compound & symmetry & system & theory & mean atomic volume [Å³/atom] & experiment \\
\hline
Pb2ZrSnO6 & P4/mmm, tetragonal & - & MACE-MPA-0 (machine-learned potential) & 14 & - \\
fcc Co & - & - & MACE-MPA-0 (machine-learned potential) & 11 & volume = 11.13 Å³/atom (291 K, diffraction) \\
SBr & Aea2 & - & r2SCAN+D3(BJ) & 29 & volume = 30.02 Å³/atom (diffraction) \\
ordered Sn0.25Ge0.25Si0.5O2 & P3m1, trigonal & - & PBE & 21 & - \\
ordered Cd0.5Hg0.5Se & P-4m2, tetragonal & - & PBE & 31 & - \\
A7 Sb & - & - & PET-OMat-S (machine-learned potential) & 32 & volume = 30.20 Å³/atom (diffraction) \\
L12 La3In & Pm-3m, cubic & +1% (110) biaxial strain & r2SCAN & 33 & unstrained La3In (Pm-3m): volume = 32.88 Å³/atom (diffraction) \\
Co4Al3Fe & Im-3m, cubic & - & PET-OMat-S (machine-learned potential) & 12 & - \\
VRuO3 & R32, rhombohedral & - & PBEsol & 10 & - \\
ZrCl4 & C2/c, monoclinic & - & optB88-vdW & 27 & ZrCl4 (P2/c): volume = 27.82 Å³/atom (diffraction) \\
bcc Fe & Im-3m & - & SevenNet-0 (machine-learned potential) & 12 & volume = 11.70 Å³/atom (8 K, diffraction) \\
HfSiC2 & P63mc, hexagonal & - & PBE & 13 & - \\
HfO2 & Pca21 & +1.6% biaxial strain in the (010) plane & WC & 11 & unstrained HfO2 (P21/c): volume = 11.53 Å³/atom (diffraction) \\
ordered Ga0.75Al0.25P & Amm2, orthorhombic & +1% (001) biaxial strain & GFN1-xTB (tight binding) & 22 & - \\
TlRbPb2I6 & P4/mmm, tetragonal & - & PET-MAD-S 1.6 (machine-learned potential) & 50 & - \\
Na & Im-3m, cubic & - & PBE & 37 & volume = 39.49 Å³/atom (293 K, diffraction) \\
HfW2MoN4 & P-3m1, trigonal & - & PBEsol & 10 & - \\
LiNO2 & Imm2, orthorhombic & - & PBEsol & 10 & - \\
wurtzite CdS & - & -1.2% strain applied along the [0001] axis & PBEsol & 25 & unstrained CdS (P63mc): volume = 25.12 Å³/atom (diffraction) \\
B2 FeAl & - & +1% strain applied along the [001] axis & EAM (force field) & 13 & unstrained FeAl (Pm-3m): volume = 12.32 Å³/atom (diffraction) \\
Fe2Si & P63/mmc, hexagonal & - & PBEsol & 11 & - \\
AlCu & P-6m2 & +1% uniaxial strain along [1-100] & PET-MAD-S 1.6 (machine-learned potential) & 13 & unstrained AlCu (C2/m): volume = 14.03 Å³/atom (diffraction) \\
ordered Hf0.5Zr0.5O2 & P-4m2, tetragonal & - & LDA & 11 & - \\
Heusler LiIrGa2 & - & - & PBEsol & 14 & volume = 13.53 Å³/atom (diffraction) \\
Cs4Mg3MnF12 & R-3m & - & PBE+U & 17 & - \\
PtNiSi2 & Pmn21 & - & r2SCAN & 14 & - \\
SrRuO3 & C2/m, monoclinic & +2% (100) biaxial strain & PBE & 13 & unstrained SrRuO3 (Pnma): volume = 12.08 Å³/atom (diffraction) \\
TaRuC2 & P-6, hexagonal & - & MACE-MPA-0 (machine-learned potential) & 11 & - \\
Zn8S7Se & Pm & - & PBE & 21 & - \\
AgCu2I3 & I-4m2 & - & PBEsol & 28 & - \\
Fe2Pt3Ni3 & P-4m2, tetragonal & - & PBEsol & 13 & - \\
ScGa3Al2N6 & P3m1, trigonal & external pressure of 8 GPa & PBEsol & 11 & - \\